{"formula": "NbWMo2Se8", "sg": "Pmm2", "case": "neutral Mo vacancy (site 2 of 2), 24-atom cell", "xc": "rev-vdW-DF2", "density of electronic states g(E) within roughly 0.4 eV on either side of the Fermi level [states/eV per atom]": 0.637}
{"formula": "SnGe2S3", "sg": "P3m1", "case": "(11-20) surface, 3.8 Å film", "xc": "LAK", "remark": "doubtful: it includes the strain energy of another functional's geometry", "surface energy γ [J/m²]": -0.1}
{"formula": "Pt2GeSi", "sg": "Pmc2_1, #26", "case": "substitutional gallium on the silicon site, 1/8 substitution", "xc": "DFT-PBE", "substitution energy E_sub [eV]": -0.4}
{"formula": "hcp nickel", "sg": "P6_3/mmc, #194", "case": "(0001) surface, thickness t = 6.1 Å", "xc": "DFT-PBEsol", "remark": "doubtful", "net magnetization [μB per atom]": 0.7}
{"formula": "hafnium(III) nitride (HfN)", "sg": "P6_3/mmc, #194", "case": "(10-10) surface, thickness t = 8.2 Å", "experiment": "HfN (Fm-3m): work function 3.7 eV", "xc": "DFT-PBE", "work function [eV]": 3.8}
{"formula": "GaAlNP", "sg": "R3m, #160", "xc": "BLYP", "calculated band gap Eg [eV]": 0.0}
{"formula": "CaHfNi2C2 (calcium hafnium nickel carbide)", "sg": "P-4m2, #115", "case": "neutral hafnium vacancy, 24-site supercell", "xc": "DFT-r2SCAN", "density of electronic states g(E) within roughly 0.4 eV on either side of the Fermi level [states/eV per atom]": 0.413}
{"formula": "face-centered cubic elemental cadmium", "xc": "SCAN", "remark": "doubtful", "average band velocity magnitude at EF [10⁵ m/s]": 13.91}
{"formula": "WMoGe2 (tungsten molybdenum germanide)", "case": "(10-10) film, thickness ≈ 8 Å, Si substituted for the outermost Ge", "xc": "DFT-PBE", "work function [eV]": 4.3}
{"formula": "Mo2SSe2Te", "sg": "P2_1/m, #11", "case": "sheet, 2-layer", "xc": "DFT-PBE", "ionization potential [eV]": 5.2}
{"formula": "elemental tin (Sn)", "sg": "P6_3/mmc, #194", "case": "(0001) surface, hydrogen-terminated film, 3.8 Å thick", "xc": "RPBE", "ionization potential [eV]": 4.8}
{"formula": "KMn2As2 (potassium manganese arsenide)", "sg": "I4/mmm, #139", "case": "substitutional aluminum on the manganese site, 1/10 substitution", "xc": "DFT-PBE", "lattice parameter a [Å]": 3.995, "c [Å]": 14.11, "average of the 4 shortest interatomic distances from the doping site [Å]": 2.505, "change in average atomic volume [%]": 2.055}
{"formula": "AgGaNBr", "sg": "R3m, #160", "case": "(11-20) surface, thickness t = 10.0 Å", "xc": "DFT-HSE06", "calculated smallest direct gap [eV]": 1.580}
{"formula": "Fe-Ni-Cu compound FeNiCu", "sg": "P3m1, #156", "xc": "DFT-r2SCAN", "density of electronic states g(E) within roughly 0.2 eV on either side of the Fermi level [states/eV per atom]": 0.621, "average band velocity magnitude at EF [10⁵ m/s]": 4.378, "spin polarization near the Fermi level [%]": -53.40, "maximum site-projected spin moment [μ_B]": 2.822}
{"formula": "Ta3NbV2N6", "sg": "P3", "xc": "DFT (LDA)", "density of electronic states g(E) within roughly 0.4 eV on either side of the Fermi level [states/eV per atom]": 0.189, "excess enthalpy over a mechanical mixture of P-6 TaVN2 and P-6 TaNbN2 [meV/atom]": 14.73}
{"formula": "MgGaAlO4", "sg": "Imma", "case": "Sb substituting for Mg, 1 in 4", "xc": "DFT-PBEsol", "total spin moment per cell [μ_B]": 0.958, "maximum site-projected spin moment [μ_B]": 0.244}
{"formula": "HfZr2TiO8", "sg": "Cmmm", "case": "N substituting for O (next to 1 Hf and 2 Zr), 1 in 16", "xc": "vdW-DF-C09", "calculated max. energy gap near EF [eV]": 1.786, "calculated energy gap between occupied and unoccupied states [eV]": 0.431}
{"formula": "WSTe", "sg": "R3m, #160", "case": "sheet, 1-layer-thick film", "xc": "DFT (LDA)", "E_form [eV/atom]": -0.5}
{"formula": "NbWSe3Te", "sg": "P3m1, #156", "xc": "optB88-vdW", "remark": "doubtful: the average over energy may be far from the value at the Fermi level itself, and can even change the other way", "density of electronic states g(E) within roughly 0.4 eV on either side of the Fermi level [states/eV per atom]": 0.478}
{"formula": "Pb3As2O8", "sg": "C2", "experiment": "Pb3As2O8 (P21/c): volume 15.04 Å³/atom (diffraction)", "xc": "SevenNet-0 (machine-learned potential)", "mean atomic volume [Å³ per atom]": 17}
{"formula": "magnesium monoxide (MgO)", "case": "(110) surface, thickness t = 8.9 Å", "experiment": "MgO (Fm-3m): electron affinity 1 eV", "xc": "DFT-r2SCAN", "EA [eV]": 2.2}
{"formula": "calcite-type GaBO3", "sg": "R-3c", "experiment": "a = 4.571, c = 14.192 Å (single crystal, 293 K, single-crystal X-ray diffraction)", "xc": "DFT-PBEsol", "lattice parameter a [Å]": 4.590, "c [Å]": 14.17}
{"formula": "Li4PCl", "sg": "R-3m, #166", "case": "(11-20) surface, thickness t = 4.2 Å", "xc": "DFT-PBEsol", "calculated band gap Eg [eV]": 1.7}
{"formula": "L10 AgPd", "xc": "EAM (force field)", "θD from elastic constants [K]": 251.4}